CuF3 in R-3c, no. 167, +2.4% equibiaxial strain in (10-10) by WC => volume 11.2 Å³/atom
Pb5SSe2Te2 in R3m, no. 160 by PET-OMat-S (machine-learned potential) => volume 31.5 Å³/atom
CaMg5Sb4 in P-3m1, no. 164 by MS1 => volume 27.6 Å³/atom
Ti2Al3 in P4/m, no. 83 by LDA => volume 15.2 Å³/atom
Ti6Ni4InGa in I4/mmm, no. 139 by SOGGA11 => volume 15.8 Å³/atom
BeHgMnSe3 in Imm2 by r²SCAN (remark: not the ground state) => volume 23.7 Å³/atom
Si3Sb4 in P63/m, no. 176 by HSE => volume 31.9 Å³/atom
Hf3BC3 in P4/mmm, no. 123 by GGA-PBEsol => volume 11.6 Å³/atom
CsSnH in Ama2 by HSE => volume 34.6 Å³/atom
ScAlO3 in P21/m, no. 11 by r²SCAN => volume 11.8 Å³/atom [lab value: ScAlO3 (Pnma): volume = 9.30 Å³/atom (diffraction)]
TaPd2Zn in P4/mmm by OFR2 => volume 14.8 Å³/atom
Sr2MgSb2 in Cmc21, no. 36 by PET-OMat-S (machine-learned potential) => volume 34.7 Å³/atom
KIO3 in P63, no. 173 by optB88-vdW => volume 21.4 Å³/atom [lab value: KIO3 (P1): volume = 17.78 Å³/atom (diffraction)]
Rb2PdOSe in Imm2, no. 44 by HSE => volume 24.2 Å³/atom
RbK2YI6 in R-3, no. 148 by rMS-RPBEl => volume 56.3 Å³/atom
In2B2AsSb3 in P-4m2 by r²SCAN+SOC => volume 24.4 Å³/atom
Ba3SrCa2F6 in C2/m, no. 12 by SG4 => volume 26.4 Å³/atom
Rh2CuGe in Fm-3m by r²SCAN => volume 13.1 Å³/atom
WO3 in Pm-3m, +1.2% biaxial strain in the (111) plane by GGA-PBEsol => volume 13.9 Å³/atom [lab value: unstrained WO3 (P21/c): volume = 13.24 Å³/atom (diffraction)]
Ga2AlAs2Sb5 in R3m, no. 160 by SCAN+rVV10 => volume 29.6 Å³/atom
L10 PdCu in P4/mmm by LDA => volume 12.6 Å³/atom [lab value: PdCu (Pm-3m): volume = 13.34 Å³/atom (diffraction)]
Ag2Cu3Ge in R-3m, no. 166 by r²SCAN => volume 14.1 Å³/atom
PtAg3 in Pm-3m, no. 221, at p = 8 GPa by GGA-PBEsol => volume 15.4 Å³/atom
Au2Zn in Cmc21, no. 36 by WC => volume 16.3 Å³/atom